First-principles data

[rev-vdW-DF2] Ge8 S1 Se7 [Cm, #8], -1.5% uniaxial strain along [010] (remark: doubtful): hole mass (harmonic mean over directions) = 0.395 m_e
[PBEsol] Nb1 O4 V1 [Cmmm, #65], +2% biaxial strain in the (010) plane, other dimensions held: magnetic moment = 0.3 μB/atom
[GFN1-xTB (tight binding)] NbS2 [P-3m1], +3% biaxial strain in the (0001) plane (remark: without LO-TO splitting): highest zone-center phonon = 332 cm-1 [measured: unstrained NbS2 (3-layer polytype, R3m): highest zone-centre phonon 450 cm⁻¹ (Raman spectroscopy)]
[PBE] Hg1 S4 Zn3 [P3m1, #156], +0.75% biaxial strain in the (0001) plane (remark: doubtful): static dielectric constant = 12
[PBE] S2 Zr1, sheet: ionization potential = 6.5 eV
[PBE] Mo1 N2 V1 [R-3m, #166] (remark: doubtful): formation energy = -0.5 eV/atom
[PET-OMat-S+D3(BJ) (machine-learned potential)] S3 Se5 Sn4 [Cm, #8], Cm order with 50% unlike pairs: formation energy = -0.4 eV/atom
[LDA] O5 Sn1 W1 [Pm, #6], +1.8% shear strain between [100] and [010] (remark: doubtful: the cells may differ in a second way, such as a distortion that only some of them made, so their differences needn't come from the stated change): electron effective mass = 0.51 m_e
[PET-MAD-S 1.6 (machine-learned potential)] Be2 Cd1 Ge2 [P4/nmm, #129]: volume = 15 Å³/atom
[revTPSS] Sn [R-3]: calculated band gap = 0.0 eV [measured: Sn (Fd-3m): band gap 0 eV (at an unstated temperature)]
[PBE] O8 Ti3 V1 [P-4m2, #115], at 2.5 GPa: magnetic moment = 0.1 μB/atom
[LDA] Al6P5As [P3m1], -1% biaxial strain in the (0001) plane: energy relative to the unstrained cell = 2.475 meV/atom, mean in-plane stress, positive in tension = -1.970 GPa
[PBEsol] Mo5 N8 W3 [C2/m, #12]: density of states within about 0.4 eV of the Fermi level = 0.444 states/eV per atom, shear modulus (Hill average) = 247.4 GPa, Young's modulus (Hill average) = 613.6 GPa, Poisson's ratio (Hill average) = 0.240, longitudinal speed of sound in a polycrystal = 7.743 km/s, transverse speed of sound in a polycrystal = 4.529 km/s
[SCAN] Bi1 P1 Pb1 Zn2 [P4mm, #99]: volume = 25 Å³/atom
[PBE+U] Li3 Mg1 O16 V8 [Cm, #8]: lattice constant a = 10.34 Å, lattice constant b = 6.042 Å, lattice constant c = 10.31 Å, β of the conventional cell = 108.2 °
[PBEsol] In1 N4 Y3 [R-3m, #166]: shear modulus (Hill average) = 101.9 GPa, Young's modulus (Hill average) = 255.2 GPa, elastic constant C11 = 329.6 GPa, elastic constant C12 = 102.6 GPa, elastic constant C13 = 91.43 GPa
[MACE-MPA-0+D3(BJ) (machine-learned potential)] Ba1 O9 Sr2 Ti3 [P-3m1, #164]: lowest optical phonon at the zone centre (negative if imaginary) = -118.8 cm⁻¹
[LAK] Al5 Rh2 [P63/mmc, #194], +1.5% biaxial strain in the (10-10) plane: density of states within about 0.4 eV of the Fermi level = 0.155 states/eV per atom
[PBEsol] Ag1 Cr2 Cu1 S8 Ti2 [Imm2, #44], +3% uniaxial strain along [100]: volume = 18 Å³/atom
[PBEsol] MgZnO2 [I-42d], +1% biaxial strain in the (100) plane, other dimensions held: calculated smallest direct gap = 1.883 eV [measured: MgZnO2 (alloy, P63mc): band gap 4.5 eV (film)]
[HSE06@PBE] cubic AlF3, +1.5% uniaxial strain along [001]: calculated band gap = 9.9 eV [measured: unstrained AlF3 (R-3c): band gap 11.0 eV (approximate value)]
[LDA] C, sheet, +1% uniaxial strain in its plane, at right angles to a shortest lattice vector, other dimensions held: electron affinity = 4.5 eV
[PBEsol] B4 MgSe, +4.5% biaxial strain in the (11-20) plane: strain normal to the (11-20) plane = -4.065 %
[PBEsol] A15 Mo3Si, -1% biaxial strain in the (110) plane: energy relative to the unstrained cell = 4.507 meV/atom, mean in-plane stress, positive in tension = -4.924 GPa